IrO2 (P42/mnm), neutral Ir vacancy, 24-atom cell, O-rich by DFT-r2SCAN → E_f 0.9 eV
SnGeSi (P3m1) by DFT-r2SCAN → density of electronic states g(E) within roughly 0.4 eV on either side of the Fermi level 0.045 states/eV per atom
GeSi5 (P3m1), (11-20) surface, 3.9 Å film, hydrogen-capped by PW91 → electron affinity 3.0 eV
ordered W₀.₂₅Mo₀.₇₅N (P6̄m2, hexagonal), O_N defect (next to 3 Mo and 3 W), 1 in 16 by DFT-PBEsol → substitution energy -0.1 eV
cobalt (Co), film with its surfaces parallel to the (0001) planes, about 10 Å thick, with Ir for the outermost Co by DFT-PBE → work function 5.4 eV
Fe₃NiS₄, ultrathin sheet by DFT (LDA) (remark: doubtful: it includes the strain energy of another functional's geometry) → mixing energy relative to isostructural FeS and NiS sheets -34.76 meV per atom
InAl₆P₅As₂ (Imm2, orthorhombic) by DFT-PBEsol → calculated max. energy gap near EF 1.090 eV, calculated energy gap between occupied and unoccupied states 1.090 eV
α-gallium oxide (R3̄c, rhombohedral), (0001) facet, 9.0 Å film by RPBE+D3 → ionization potential 6.9 eV
Sn3Ge5 (Amm2), neutral Ge vacancy (site 3 of 4), 32-atom cell by RPBE → density of electronic states g(E) within roughly 0.4 eV on either side of the Fermi level 0.263 states/eV per atom
ordered Ta₀.₅Nb₀.₅WSi₄ (P1̄, triclinic) by DFT-r2SCAN → volume per atom 14 Å³/atom
tantalum (Ta) (Im3̄m, cubic), (1 1 1) facet, 22.0 Å film by PET-MAD-S 1.6 (machine-learned potential) → surface energy σ 3.0 J/m² [measured: Ta (bcc, Im-3m): mean surface energy 2.8 J/m²]
rock-salt zinc oxide (Fm3̄m, cubic), (0 0 1) facet, 8.5 Å film by WC (remark: doubtful: it includes the strain energy of another functional's geometry) → surface energy σ 0.8 J/m²
BiSbSeTe₂ (P2₁/m, monoclinic), ultrathin sheet, 2 layers by PBE+D3(BJ) → mean nearest-neighbor separation 2.981 Å, thickness between the outermost atoms 17.08 Å, mean interlayer spacing ⟨d⟩ 9.913 Å
CoIr₂ (P3̄m1, trigonal), (0001) facet, 6.4 Å film by WC (remark: doubtful) → net spin moment 0.8 μB/atom
ordered Cs₀.₅Rb₀.₅ (P2₁/m, monoclinic), (0 1 0) facet, 16.8 Å film by DFT-PBEsol → surface energy σ 0.1 J/m²
SnBeS₂ (Cm, monoclinic), ultrathin sheet, 4 layers by PBE+D3(BJ) → mean nearest-neighbor separation 2.205 Å, thickness between the outermost atoms 16.02 Å, mean interlayer spacing ⟨d⟩ 4.403 Å
ScTaFeCo (P4mm, tetragonal), Vac_Sc× defect, 32-atom cell, from the pure elements by DFT-r2SCAN (remark: doubtful: it includes the strain energy of another functional's geometry) → E_f 3.6 eV
MoVS₄ (P6̄m2, hexagonal) by PBE+D3(BJ) → density of electronic states g(E) within roughly 0.4 eV on either side of the Fermi level 0.292 states/eV per atom, near-EF spin polarization -19.16 %, max. atomic spin moment ms 0.694 μ_B
ordered HfTe₁.₇₅Se₀.₂₅, ultrathin sheet by DFT-PBE → work function 4.7 eV
TaWGeSi₃ (Amm2, orthorhombic) by PET-OMat-S (machine-learned potential) → B0 184 GPa
WIrO₄ (I4₁md, tetragonal), Vac_Ir× defect, 24-atom cell, from the pure elements by DFT-r2SCAN → E_f -1.9 eV
TaNbN (P3m1, trigonal), (112̄0) facet, 7.8 Å film by DFT-PBEsol → mean nearest-neighbor separation 2.084 Å, height difference between the highest and lowest nuclei in the film 6.182 Å, minimum interatomic distance 2.010 Å
Ca₂AsBr (P3m1, trigonal) by MS2 (remark: doubtful) → direction-averaged hole mass mh (harmonic mean) 1.042 m0
2H-lead iodide (P3̄m1, trigonal) by r2SCAN+D3(BJ) → volume per atom 43 Å³/atom [measured: volume 41.79 Å³/atom (diffraction)]